Calculated properties

Formula	Space group	Case	lab value	Theory	Remark	Result
wolframite-type manganese molybdate	P2/c	-	MnMoO4 (C2/m): volume = 14.23 Å³/atom (diffraction)	r²SCAN	-	volume per atom 11.2 Å^3/atom
Eu2IBrF2	P4mm	-	-	BEEF-vdW	the magnetic order is undecided	total magnetic moment per atom 0.00 μB per atom
tetragonal GdSb$_2$O$_4$I	P4/mmm	-	-	r²SCAN	-	G-modulus 42 GPa; Young modulus 105 GPa
KRh2As2	I4/mmm	-	-	r²SCAN	-	volume per atom 21.4 Å^3/atom
monoclinic Np$_2$Zr$_3$Si$_4$	P2$_1$/c	-	-	r²SCAN	-	total magnetic moment per atom 0.00 μB per atom
cubic TlAlO$_2$	Fd$\bar{3}$m	-	-	G0W0 from r²SCAN (with r²SCAN's spin-orbit coupling added)	-	theoretical min. direct gap (G0W0, incl. SOC) 3.26 eV; lowest direct bandgap relative to the fundamental bandgap (one-shot GW with spin-orbit interaction) 0.00 eV
orthorhombic MgMoB3	Cmcm, #63	ISPIN = 1	-	r²SCAN	-	formation energy from the elements -0.28 eV per atom
trigonal IrTeBr	P$\bar{3}$m1	-	-	r²SCAN+rVV10	-	signed distance to the hull of all other phases (positive above) 33 meV per atom
Sr2La3Sb3	P63/mcm	-	-	GGA-PBE	-	total magnetic moment per atom 0.00 μB per atom
cubic Mn$_3$FeSi	P2$_1$3	-	-	r²SCAN	-	formation energy from the elements -0.18 eV per atom
monoclinic MgSiO$_2$(OH)$_2$	Pm	-	-	r²SCAN	-	volume per atom 7.2 Å^3/atom
orthorhombic Ga$_3$Al	Pmn2$_1$	-	-	r²SCAN	-	volume per atom 19.3 Å^3/atom
rhombohedral K$_3$Cu$_3$As$_2$	R$\bar{3}$m	-	-	r²SCAN	-	density ρ 3.89 g/cc; signed distance to the hull of all other phases (positive above) -18 meV per atom; crystal binding energy relative to isolated atoms 2.89 eV per atom
orthorhombic LiGaSi$_2$N$_4$	Pmn2$_1$	-	-	HSE	-	theoretical VBM–CBM gap 5.21 eV
monoclinic MnCr$_4$VS$_8$	P2/m	-	-	r²SCAN	-	largest atomic magnetic moment 4.22 μ_B; J$_s$ 0.00 T; magnetic energy difference ΔE = E$_{other}$ − E$_{FM}$ (lowest-energy other order) -73 meV per magnetic atom
trigonal RaBa$_3$Nb$_2$O$_9$	P321	-	-	GGA-PBEsol	-	density ρ 6.41 g/cc
Tl2PdCl6	Fm-3m	-	-	r²SCAN+rVV10	-	density ρ 5.35 g/cc; signed distance to the hull of all other phases (positive above) -42 meV per atom; crystal binding energy relative to isolated atoms 2.87 eV per atom
trigonal CaGaSiH	P3m1	-	-	r²SCAN+rVV10	-	theoretical VBM–CBM gap 0.44 eV
tetragonal Cs$_4$NiOF$_4$	P4/nmm	-	-	r²SCAN+U	-	formation energy from the elements -2.46 eV per atom
Pb2GaBr6Cl	P1	-	-	r²SCAN+rVV10	-	density ρ 5.49 g/cc; signed distance to the hull of all other phases (positive above) 13 meV per atom; crystal binding energy relative to isolated atoms 3.01 eV per atom
Pt2SI2	I41/amd	-	-	rev-vdW-DF2	-	volume per atom 30.4 Å^3/atom
orthorhombic Sr$_2$Co$_2$O$_5$	Pmmm	-	SrCoO2.5 (Ima2): ordered moment = 3.12 μB (for Co, give or take 0.13, the larger of two, on the octahedral site, at 10 K, by neutron diffraction, on a powder)	r²SCAN+U	-	largest atomic magnetic moment 2.75 μ_B; J$_s$ 0.00 T; magnetic energy difference ΔE = E$_{other}$ − E$_{FM}$ (lowest-energy other order) -330 meV per magnetic atom
tetragonal Ba$_4$BiAsO	I4mm	-	-	r²SCAN	-	total magnetic moment per atom 0.00 μB per atom
LaCuZnAs2	P3m1	-	-	HSE	-	theoretical minimum direct band gap 1.11 eV
trigonal CsLaTe$_2$Cl	P$\bar{3}$m1	-	-	r²SCAN+rVV10	-	theoretical VBM–CBM gap 1.16 eV
hexagonal YAuSi	P$\bar{6}$m2	-	-	r²SCAN	-	G-modulus 48 GPa; Young modulus 125 GPa
orthorhombic LiSrCa$_2$Ag	Amm2	-	-	r²SCAN	-	volume per atom 34.1 Å^3/atom
orthorhombic NaFeAlF$_7$	Imma	-	-	r²SCAN+U	-	largest atomic magnetic moment 4.10 μ_B; J$_s$ 0.00 T; magnetic energy difference ΔE = E$_{other}$ − E$_{FM}$ (lowest-energy other order) -38 meV per magnetic atom
MnTiF6	R-3	-	-	r²SCAN+U	-	largest atomic magnetic moment 4.26 μ_B; J$_s$ 0.00 T; magnetic energy difference ΔE = E$_{other}$ − E$_{FM}$ (lowest-energy other order) -1 meV per magnetic atom
rhombohedral NaGd$_3$As$_2$S$_2$	R$\bar{3}$m	-	-	r²SCAN+rVV10	-	density ρ 6.07 g/cc; signed distance to the hull of all other phases (positive above) 50 meV per atom; crystal binding energy relative to isolated atoms 5.17 eV per atom
tetragonal Ta$_5$B$_2$P	I4/mcm	-	-	GGA-PBE	-	formation energy from the elements -0.76 eV per atom
orthorhombic Cs$_2$CuAuO$_2$	Imm2	-	-	r²SCAN	-	total magnetic moment per atom 0.00 μB per atom